Simulation summary

Crystal	Space group	Case	Theory	Remark	Result	experiment
NaLiBa2H6	P4/mmm	neutral Ba-on-Li antisite, 40-atom cell	HSE06 hybrid DFT	-	calculated widest gap near the Fermi level 2.372 eV; calculated gap between filled and empty levels 0.247 eV; net spin moment of the cell 1 μB; largest spin moment on one atom 0.073 μB	-
Se$_{4}$SnZn$_{2}$	P$\bar{4}$2m	neutral Sn$_\text{i}$, 28-atom host supercell	DSH	-	calculated widest gap near the Fermi level 0.759 eV; calculated gap between filled and empty levels 0.759 eV	-
AgInS$_{5}$Zn$_{3}$	P1	Mg$_\text{Zn}$ (site 1 of 6), 1 of 12 replaced	HSE06 hybrid DFT	-	calculated widest gap near the Fermi level 2.455 eV; calculated gap between filled and empty levels 2.455 eV	-
Ge$_{2}$Si$_{3}$Sn	Pmm2	-	HSE06 hybrid DFT	-	calculated widest gap near the Fermi level 0.627 eV; calculated gap between filled and empty levels 0.627 eV	-
INaNiO$_{6}$	P312	neutral Ni$_\text{i}$, 27-atom host supercell	HSE06 hybrid DFT	-	calculated widest gap near the Fermi level 2.352 eV; calculated gap between filled and empty levels 2.352 eV; net spin moment of the cell 4 μB; largest spin moment on one atom 0.884 μB	-
HfGeO4	C2/c	Si substituting for Ge, 1 in 4	DD-RSH-CAM	-	calculated widest gap near the Fermi level 7.538 eV; calculated gap between filled and empty levels 7.538 eV	-
ordered Mg$_{0.2}$Cd$_{0.8}$S	Cm	P$_\text{S}$ (site 2 of 5), 1 of 15 replaced	HSE06 hybrid DFT	doubtful	calculated widest gap near the Fermi level 1.238 eV; net spin moment of the cell 1 μB	-
RbK2Cu3As2	R-3m	neutral As vacancy, 32-atom cell	DFT (PBEsol)	doubtful: the moment doesn't fit the electron count, so bands are partly filled on this k-mesh	calculated widest gap near the Fermi level 0.932 eV; calculated gap between filled and empty levels 0.000 eV	-
m-GaTe	-	Hg$_\text{Ga}$ (site 1 of 3), 1 of 18 replaced	PBEsol+D3(BJ)	-	calculated widest gap near the Fermi level 0.759 eV; calculated gap between filled and empty levels 0.000 eV	undoped GaTe (monoclinic layered, C2/m): band gap 1.66 eV (photoluminescence)
Li2Ti6O13	C2/m	N substituting for O (site 2 of 7), 3.85% N	PBE0	doubtful	calculated widest gap near the Fermi level 2.868 eV	undoped Li2Ti6O13 (C2/m): band gap 3.52 eV (powder)
RaHfS3	Amm2	-	AM05	-	calculated widest gap near the Fermi level 0.654 eV; calculated gap between filled and empty levels 0.654 eV	-
CaNi$_{2}$O$_{8}$P$_{2}$	R$\bar{3}$	-	r2SCAN meta-GGA	-	calculated widest gap near the Fermi level 3.188 eV; calculated gap between filled and empty levels 3.188 eV	-
As$_{2}$AuCuK$_{4}$	C2/m	Mg$_\text{Au}$, 1 of 4 replaced	r²SCAN50	doubtful: the cell isn't fully relaxed	calculated widest gap near the Fermi level 2.135 eV; calculated gap between filled and empty levels 0.000 eV; net spin moment of the cell 0.750 μB; largest spin moment on one atom 0.056 μB	-
MgMoN$_{2}$	P6$_{3}$/mmc	Sr$_\text{Mg}$, 1 of 8 replaced	r²SCAN+D3(BJ)	-	calculated widest gap near the Fermi level 0.756 eV; calculated gap between filled and empty levels 0.756 eV	-
Mn2CoO6	-	sheet	r2SCAN meta-GGA	-	calculated widest gap near the Fermi level 0.787 eV; calculated gap between filled and empty levels 0.787 eV	-
ordered Hg$_{0.6}$Zn$_{0.4}$Te	C2	-	HSE06 hybrid DFT	-	calculated widest gap near the Fermi level 0.731 eV; calculated gap between filled and empty levels 0.731 eV	-
Ba$_{2}$Bi$_{2}$O$_{7}$	Imma	-	HSE06 hybrid DFT	-	calculated widest gap near the Fermi level 1.557 eV; calculated gap between filled and empty levels 1.557 eV	-
Al$_{3}$Ga$_{4}$N$_{7}$	Cm	Mn$_\text{Al}$ (site 2 of 3), 11.1% Mn doping	TM	doubtful	calculated widest gap near the Fermi level 0.959 eV	-
ordered Si$_{0.5}$Ge$_{0.1}$Sn$_{0.4}$	I$\bar{4}$m2	-	HSE06 hybrid DFT	-	calculated widest gap near the Fermi level 0.809 eV; calculated gap between filled and empty levels 0.809 eV	-
Cd$_{4}$Hg$_{3}$Te$_{7}$	C2	cadmium-site vanadium (site 3 of 4), 1 of 8 replaced	HSE06 hybrid DFT	-	calculated widest gap near the Fermi level 0.330 eV; calculated gap between filled and empty levels 0.330 eV; net spin moment of the cell 3 μB; largest spin moment on one atom 2.688 μB	-
chalcopyrite AgAlTe$_{2}$	-	Fe$_\text{Al}$, 10% Fe doping	HSE06 hybrid DFT	-	calculated widest gap near the Fermi level 1.108 eV; calculated gap between filled and empty levels 1.108 eV; net spin moment of the cell 5 μB; largest spin moment on one atom 3.842 μB	undoped AgAlTe2 (I-42d): band gap 2.3 eV
MgO$_{5}$SiV	Cc	neutral Va$_\text{Mg}$, 32-atom host supercell	HSE06 hybrid DFT	doubtful	calculated widest gap near the Fermi level 1.153 eV	-
ordered In$_{0.6}$Al$_{0.4}$As	I$\bar{4}$m2	neutral Vac$_\text{In}$ (site 1 of 2), 30-atom host supercell	HSE06 hybrid DFT	-	calculated widest gap near the Fermi level 1.005 eV; calculated gap between filled and empty levels 0.000 eV	-
Cd$_{2}$Hg$_{2}$MgTe$_{5}$	Cm	Zn$_\text{Hg}$ (site 1 of 2), 1 of 6 replaced	r2SCAN meta-GGA	-	calculated widest gap near the Fermi level 0.882 eV; calculated gap between filled and empty levels 0.882 eV	-
PbFCl-type BaFI	-	-	DFT (PBEsol)	-	calculated widest gap near the Fermi level 3.780 eV; calculated gap between filled and empty levels 3.780 eV	-
HfMgN$_{2}$	R$\bar{3}$m	-	AM05	-	calculated widest gap near the Fermi level 1.182 eV; calculated gap between filled and empty levels 1.182 eV	-
Ba$_{2}$Br$_{2}$CN$_{2}$	C2/m	-	DFT (PBEsol)	-	calculated widest gap near the Fermi level 3.893 eV; calculated gap between filled and empty levels 3.893 eV	-
Sc3Ga3Al2N8	Cmm2	Zn substituting for Al (site 2 of 2), 1 in 4	HSE06 hybrid DFT	doubtful: the cells may be in different spin or electronic states, so their differences needn't come from the stated change	calculated widest gap near the Fermi level 3.326 eV	-
RbPt2Se3	R-3m	S substituting for Se, 1 in 12	DSH	-	calculated widest gap near the Fermi level 1.982 eV; calculated gap between filled and empty levels 1.982 eV	-
OsGa2	Fddd	Al substituting for Ga, 1 in 24	r2SCAN meta-GGA	-	calculated widest gap near the Fermi level 0.890 eV; calculated gap between filled and empty levels 0.890 eV	-
HgMnO$_{3}$	R$\bar{3}$	-	DSH	-	calculated widest gap near the Fermi level 2.605 eV; calculated gap between filled and empty levels 2.605 eV; largest spin moment on one atom 3.254 μB	-
Pb2Cd2S3Te	P1	-	AM05	-	calculated widest gap near the Fermi level 0.579 eV; calculated gap between filled and empty levels 0.579 eV	-